DFT results

* NbW2Mo8 (space group C2/m), -1.6% biaxial strain in the (010) plane: r2SCAN longest distance from Nb to its first shell of neighbours 2.748 Å, strain normal to the (010) plane 1.075 %
* CaV2O6 (space group C2/m): MS0 calculated band gap 3.2 eV
* Hf2TaPdSi4 (space group #25): PBEsol volume 16 Å³/atom
* MoPO5 (space group #15), pressurized to 2 GPa: r2SCAN largest spin moment on one atom 0.946 μB
* cubic lead zirconate (space group #221): HSE06 calculated smallest direct gap 3.502 eV, median energy of the optical transitions 7.050 eV
* Y2AuPd3 (space group #99), under uniaxial strain of +1% in the [100] direction: PBEsol (remark: doubtful) density of states within about 0.2 eV of the Fermi level 0.439 states/eV per atom
* Pb4GeSTe4 (space group #107): r2SCAN formation energy -0.4 eV/atom
* IrPt5Cu4 (space group #123): PBEsol volume 14 Å³/atom
* V4ZnC2As (space group #187): r2SCAN density of states within about 0.2 eV of the Fermi level 0.517 states/eV per atom, shear modulus (Hill average) 120.8 GPa, Young's modulus (Hill average) 296.8 GPa, elastic constant C11 340.8 GPa, elastic constant C12 86.09 GPa, elastic constant C13 123.1 GPa
* Al3GaS4F4 (space group #156): SevenNet-0+D3(BJ) (machine-learned potential) shear modulus (Hill average) 13.57 GPa, Young's modulus (Hill average) 35.23 GPa, elastic constant C11 74.88 GPa, elastic constant C12 33.86 GPa, elastic constant C13 6.95 GPa, elastic constant C33 40.08 GPa
* RbNaBi2Ti4O12 (space group #38): HSE06 calculated band gap 4.1 eV
* CoAu2Ga2 (space group #156): PET-OMat-S (machine-learned potential) shear modulus (Hill average) 23.52 GPa, Young's modulus (Hill average) 65.61 GPa, elastic constant C11 134.6 GPa, elastic constant C12 94.81 GPa, elastic constant C13 79.27 GPa, elastic constant C33 159.7 GPa
* H2VO3 (space group #15), spin-restricted: r²SCAN+D3(BJ) (remark: doubtful) lattice constant b 3.724 Å, mean distance to the nearest neighbour 1.231 Å
* HfFeSb (space group #186): SCAN+rVV10 magnetic moment 0.4 μB/atom
* La2SbSe (space group #123): RPA@r²SCAN (remark: doubtful: it includes the strain energy of another functional's geometry) energy relative to the R-3m order 13.08 meV/atom
* NpSn3 (space group Pm-3m): optPBE-vdW volume 26 Å³/atom [experiment: volume 24.77 Å³/atom (diffraction)]